Task: estimate the rev-vdW-DF2 result for a mercury substitutional on bismuth in Bi2Si3O9 [P63/m, no. 176] (1 out of 4) (remark: doubtful).
Answer: M_tot per cell 0.436 μB and max. atomic spin moment ms 0.062 μB

Q: What does GGA-PBEsol give for Mg2PdAu3Zn10 [Cm]?
A: The volume is 15.6 Å^3/atom.

Q: What does GGA-PBEsol give for ZnHgTe2 (110) [I-42d, no. 122] (film thickness 8.9 Å)?
A: The electron affinity is 3.91 eV.

Task: estimate the r2SCAN meta-GGA result for Sc3Se2S (100) [Immm, no. 71] (film thickness 7.5 Å).
Answer: average nearest-neighbor distance 2.575 angstrom, slab thickness between the outermost nuclei 5.946 angstrom and minimum distance between any two atoms 2.442 angstrom

When undoped Ca3GeO (Imma) is measured, the band gap is 0.8 eV (powder, diffuse reflectance).
Q: What does rSCAN give for Na substituting for Ca in cubic antiperovskite Ca3GeO [Pm-3m] (1 in 24)?
A: The calculated largest energy gap near the Fermi level is 0.229 eV and the calculated occupied-unoccupied gap is 0.000 eV.

Q: What does r2SCAN meta-GGA give for InHgTlBr5Cl [P1, no. 1] (remark: doubtful: the cell and its end members may not have kept one structure)?
A: The TlHgInCl6–TlHgInBr6 mixing energy (P312 endmembers as reference) is -1.547 meV atom⁻¹.

Q: What does CHGNet 0.3.0 (machine-learned potential) give for Mo4Zr9O3 [P63/mmc, no. 194]?
A: The shear modulus (VRH average) is 15.47 GPa, the VRH Young's modulus is 44.31 GPa, the elastic stiffness constant C11 is 124.2 GPa, the elastic stiffness constant C12 is 96.95 GPa, the elastic stiffness constant C13 is 97.49 GPa and the elastic stiffness constant C33 is 148.2 GPa.

Task: estimate the TASK result for CaSrGe (100) [P4/nmm, no. 129] (film thickness 12.2 Å).
Answer: ionization potential (IP) 2.47 eV

Q: What does HISS give for KRbSe5 (010) [Cm, no. 8] (film thickness 8.4 Å)?
A: The calculated energy band gap is 2.04 eV.

Q: What does r2SCAN+SOC give for a cadmium substitutional on gold (site 1 of 3) in Au5SrBa4 [P4/mmm, no. 123] (10% Cd doping)?
A: The density of states within about 0.4 eV of the Fermi energy is 0.714 states/eV per atom.

Q: What does GGA-PBEsol give for a neutral vacancy on the vanadium sublattice in W2VSi6 [C222, no. 21] (36-atom supercell, elemental reference states)?
A: The ΔEf is 3.09 eV.

Task: estimate the HSE06 hybrid DFT result for Ni substituting for Ir in BaIrO5 [P-1] (1 in 4).
Answer: M_tot per cell 3 μB and max. atomic spin moment ms 0.879 μB

Task: estimate the PET-OMat-S (machine-learned potential) result for NiTiSi2 [P4/nmm, no. 129].
Answer: volume 13.4 Å^3/atom

Q: What does DFT-LDA give for SnPbS3 (010) [Pnma, no. 62] (film thickness 7.8 Å)?
A: The ionization potential (IP) is 6.18 eV.

Task: estimate the HSE06 hybrid DFT result for YGe3 (100) [Cmcm, no. 63] (film thickness 10.0 Å).
Answer: density of states within about 0.2 eV of the Fermi energy 0.475 states/eV per atom

Task: estimate the GGA-PBEsol result for a lithium substitutional on gallium in Al3Ga2Ba3 [P63/mmc, no. 194] (1 out of 8).
Answer: substitutional energy 1.24 eV

Q: What does GGA-PBEsol give for Ba2Li2PSb (11-20) [P-6m2, no. 187] (film thickness 7.0 Å)?
A: The ionization potential (IP) is 2.99 eV.

Task: estimate the r2SCAN+SOC result for CuAu-type BiLi (110) (film thickness 11.8 Å).
Answer: electron work function 3.85 eV

Q: What does r2SCAN meta-GGA give for a neutral Bi vacancy in Pd3Au4Bi [I4/mmm] (32-atom cell)?
A: The density of states within about 0.4 eV of the Fermi energy is 0.473 states/eV per atom.

Q: What does HSE06 hybrid DFT give for GaMn3Hf2 [R-3m, no. 166]?
A: The density of states within about 0.4 eV of the Fermi energy is 0.537 states/eV per atom.

Q: What does HSE06 hybrid DFT give for GaIn4Ti5 (110) [P4/mmm, no. 123] (film thickness 6.2 Å)?
A: The density of states within about 0.2 eV of the Fermi energy is 0.773 states/eV per atom.

When Sn2TiO4 (P42/mbc) is measured, the optical gap is 1.5 eV (roughly, the onset of the photovoltage, at an unstated temperature, by surface photovoltage spectroscopy, on a powder).
Q: What does r2SCAN meta-GGA give for Tl substituting for Sn in Sn2TiO4 [P42/mbc] (1 in 8)?
A: The calculated largest energy gap near the Fermi level is 0.945 eV and the calculated occupied-unoccupied gap is 0.000 eV.

Q: What does HSE06 hybrid DFT give for CeLi2N2 [P-3m1, no. 164]?
A: The calculated energy band gap is 2.80 eV.

Q: What does DFT-LDA give for YNaRbCsCl6 [F-43m, no. 216]?
A: The calculated energy band gap is 4.92 eV.